Computed values

orthorhombic Ta6W5Nb in Immm, No. 71 by DFT (PBEsol) -> volume per atom 16.7 Å^3/atom
Pu2O2Se in P-3m1 by MACE-MPA-0 (machine-learned potential) -> volume per atom 18.4 Å^3/atom
orthorhombic HgV2O6 (mercury(II) metavanadate) in Amm2, No. 38 by MACE-MPA-0+D3(BJ) (machine-learned potential) -> volume per atom 18.6 Å^3/atom [experimental value: HgV2O6 (Pbca): volume 11.81 Å³/atom (diffraction)]
monoclinic Sr2GaP2O8F2 in P21/c, No. 14, +0.75% biaxial strain in the (001) plane by DFT (PBEsol) -> volume per atom 12.8 Å^3/atom
tetragonal XeF2 (xenon difluoride) in I4/mmm, No. 139, +0.75% uniaxial strain along [001] by rVV10 -> volume per atom 20.6 Å^3/atom
orthorhombic TaCoNiAl5 in Pmm2, No. 25 by r2SCAN+rVV10 -> volume per atom 13.7 Å^3/atom
rhombohedral GeSc2Se2Te2 in R-3m, No. 166 by r2SCAN meta-GGA -> volume per atom 30.0 Å^3/atom
CrAl3 in I4/mmm by PET-OMat-S (machine-learned potential) -> volume per atom 14.5 Å^3/atom
rhombohedral MgZn6S6Se in R3m, No. 160, -1% biaxial strain in the (0001) plane by DFT (PBEsol) -> volume per atom 19.9 Å^3/atom
Sr3Mg4Y in P4/mmm by PBEsol+U -> volume per atom 32.7 Å^3/atom
ScIn2GaN4 in Cmmm by r2SCAN meta-GGA -> volume per atom 11.6 Å^3/atom
triclinic In5AlAs2P4 in P1, No. 1, +1% biaxial strain in the (010) plane by PET-OMAD-S+D3(BJ) (machine-learned potential) -> volume per atom 24.9 Å^3/atom
monoclinic In4CuO7 in C2/m, No. 12 by MACE-MPA-0 (machine-learned potential) -> volume per atom 14.2 Å^3/atom
MgCd2HgTe4 in P3m1, P3m1 order with 20% unlike pairs by SevenNet-0 (machine-learned potential) -> volume per atom 36.0 Å^3/atom
tetragonal NpAsSe in P4/nmm, No. 129 by r2SCAN meta-GGA -> volume per atom 23.2 Å^3/atom
Cr2S3Se in P3m1, -0.5% biaxial strain in the (0001) plane by optB88-vdW -> volume per atom 17.2 Å^3/atom
cubic PtAg3 in Pm-3m, No. 221 by DFT (PBEsol) -> volume per atom 16.1 Å^3/atom
hexagonal KSrSiO3F in P-6m2, No. 187 by SevenNet-0 (machine-learned potential) -> volume per atom 19.0 Å^3/atom
MgMn2NbO6 in P1 by CHGNet 0.3.0 (machine-learned potential) -> volume per atom 11.5 Å^3/atom
cubic ScB3N4 in P-43m, No. 215 by CHGNet 0.3.0+D3(BJ) (machine-learned potential) -> volume per atom 7.8 Å^3/atom
tetragonal HfIr5Sn4 in P4/mmm, No. 123 by r2SCAN meta-GGA -> volume per atom 17.3 Å^3/atom
tetragonal Rb2CaMgSb2 in P-4m2, No. 115 by SCAN0 -> volume per atom 37.0 Å^3/atom
tetragonal Zr2RuGe2 in P4/mbm, No. 127 by DFT (PBEsol) -> volume per atom 17.1 Å^3/atom
orthorhombic TaNbPt in Fmmm, No. 69 by r2SCAN meta-GGA -> volume per atom 17.6 Å^3/atom